First-principles data

DFT-HSE06 gives AlAuS2 (C2/m) a theoretical bandgap of 2.50 eV.

PET-OMAD-S (machine-learned potential) predicts that a neutral Pd-on-S antisite (PdS) in BiPdS (P213) (24-atom cell, from the pure elements) has a defect formation enthalpy ΔHf of 1.36 eV.

DFT-HSE06 gives a (0001) film of MnAu3 (about 9 Å thick) (remark: not the ground state) a WF of 4.82 eV.

DFT-PBEsol predicts that the (100) surface plane of PtCs2H4 (P42/mnm) (15.2 Å film) has a surface energy γ of 0.18 J m⁻².

DFT-PBEsol predicts that the neutral Cd vacancy (VCd) in cubic cadmium peroxide (24-atom cell) (remark: doubtful: the moment doesn't fit the electron count, so bands are partly filled on this k-mesh) has a total magnetization of the cell of 1.482 Bohr magnetons and a maximum atom-resolved spin moment of 0.085 Bohr magnetons.

DFT-PBEsol predicts that a (11-20) film of CoCuSn4 (about 9 Å thick ({110} on the underlying cubic axes), with Al for the outermost Sn) has a WF of 4.34 eV.

DFT-r2SCAN gives the neutral Al vacancy (VAl) (next to 6 Al and 8 Ru) in Al6Cu2IrRu3 (P4/mmm) (48-atom cell) a mean density of states in a window of roughly ±0.4 eV centred on EF of 0.540 states/eV per atom.

DFT-r2SCAN predicts that a neutral Ga-on-Se antisite (next to 1 Co, 1 Ga and 2 V) in V3CoGaSe8 (R3m) (26-atom cell) has a mean density of states in a window of roughly ±0.4 eV centred on EF of 0.288 states/eV per atom, a spin polarization ratio near the Fermi energy of 88.24 %, a total magnetization of the cell of 11 Bohr magnetons and a maximum atom-resolved spin moment of 1.859 Bohr magnetons.

HISS predicts that the (10-10) surface plane of Ga2Ir (P-62m) (18.4 Å film) has a theoretical bandgap of 0.00 eV.

vdW-DF-cx predicts that the (010) surface of Na2ZrSe3 (C2/m) (17.9 Å film) has a VBM depth below vacuum of 5.53 eV.

DFT-r2SCAN predicts that the (101) surface plane of PtIrZr4 (P4/mcc) (8.4 Å film) has an average nearest-neighbor distance of 2.678 angstrom, a distance between the top and bottom atomic planes of the slab of 7.000 angstrom and a shortest interatomic distance d_min of 2.600 angstrom.

N12 predicts that Ti substituting for Mn (TiMn) in Mn2SrBaO5 (P4/mmm) (1 in 8) (remark: not the ground state; doubtful: it includes the strain energy of another functional's geometry) has an energy of substitution of -4.03 eV.

DFT-r2SCAN gives Mn substituting for Ir (Mn_Ir) (4-fold site) in Ir5VSc2B2 (P4/mbm) (1 in 20) (remark: doubtful) a total magnetization of the cell of 5.656 Bohr magnetons.

DFT-HSE06 gives the (11-20) surface plane of Pb2SeTe (R3m) (6.5 Å film) a surface energy γ of 0.26 J m⁻².

DFT-PBEsol gives a thin film exposing the (110) face of RhMnTiHf (about 9 Å thick, with Cu for the outermost Mn) a WF of 4.10 eV.

DFT-HSE06 gives Re substituting for Cu (ReCu) (site 1 of 2) in kesterite copper zinc germanium sulfide (I-4) (1 in 10) a theoretical widest gap in the density of states around EF of 1.018 eV and a theoretical highest occupied to lowest unoccupied eigenvalue gap of 0.000 eV. In the lab, undoped Cu2ZnGeS4 (I-4) shows a band gap of 2.25 eV (single crystal, spectroscopic ellipsometry at room temperature).

DFT (LDA) gives the neutral As vacancy (VAs) (site 3 of 7) in Al2GaIn4As7 (P1) (28-atom cell, from the pure elements) (remark: doubtful: it includes the strain energy of another functional's geometry) a defect formation enthalpy ΔHf of 3.46 eV.

DFT-r2SCAN predicts that the (100) surface plane of Fe2Na2OSe2 (I4/mmm) (8.0 Å film) has a theoretical bandgap of 0.00 eV.

DFT-PBEsol predicts that Zr substituting for Hf (ZrHf) in TiNb2Hf2C5 (R-3m) (16.7% Zr) has a mean density of states in a window of roughly ±0.4 eV centred on EF of 0.263 states/eV per atom.

DFT-PBEsol predicts that MoW2SiC4 (P3m1) has a formation enthalpy of 0.39 eV atom⁻¹.

DFT-HSE06 predicts that HgCd2Se3 (R3) has a theoretical widest gap in the density of states around EF of 0.923 eV and a theoretical highest occupied to lowest unoccupied eigenvalue gap of 0.923 eV.

PET-OMAD-S (machine-learned potential) predicts that a neutral La vacancy (3-fold site) in La5Ir2Sn (Fmmm) (32-atom cell, from the pure elements) has a defect formation enthalpy ΔHf of 1.72 eV.

r²SCAN+SOC predicts that NbHf4C2N3 (I4mm) has a mean density of states in a window of roughly ±0.4 eV centred on EF of 0.285 states/eV per atom.

DFT-PBEsol gives Al substituting for Sn (AlSn) (site 3 of 3) in Sn3Bi2As6 (Cm) (1 in 9) (remark: doubtful) a mean density of states in a window of roughly ±0.4 eV centred on EF of 0.304 states/eV per atom.